First-principles data

Task: estimate the PBE result for Nb (+1.5% biaxial strain in the (001) plane, other dimensions held).
Answer: density of states within about 0.2 eV of the Fermi level 1.546 states/eV per atom, mean Fermi velocity 5.489 10⁵ m/s, Drude plasma energy (mean over directions) 9.109 eV, Drude plasma energy (in the basal plane) 9.063 eV, Drude plasma energy (along c) 9.200 eV and resistivity times mean free path, ρλ (mean over directions) 3.930 10⁻¹⁶ Ω m²
Experimentally, unstrained Nb (Im-3m) has a plasma energy of 7.21 eV (from infrared Drude fit, optical) and a product of resistivity and mean free path of 3.7 10⁻¹⁶ Ω m² (the empirical constant of Goodman and Kuhn).

Q: What does AM05 give for AlBN₂ in P3m1 (-1.2% biaxial strain in the (10-10) plane)?
A: The volume is 8.1 Å³ per atom.

Q: What does LDA give for TiAl₂ in Cmcm (on the lattice of TiSi2)?
A: The density of states within about 0.2 eV of the Fermi level is 0.524 states/eV per atom.

Task: estimate the LDA result for rocksalt ScN in Fm3̄m (at 3 GPa).
Answer: volume 10.7 Å³ per atom
Experiment gives ScN (Fm-3m) at ambient pressure a volume of 11.46 Å³/atom (diffraction).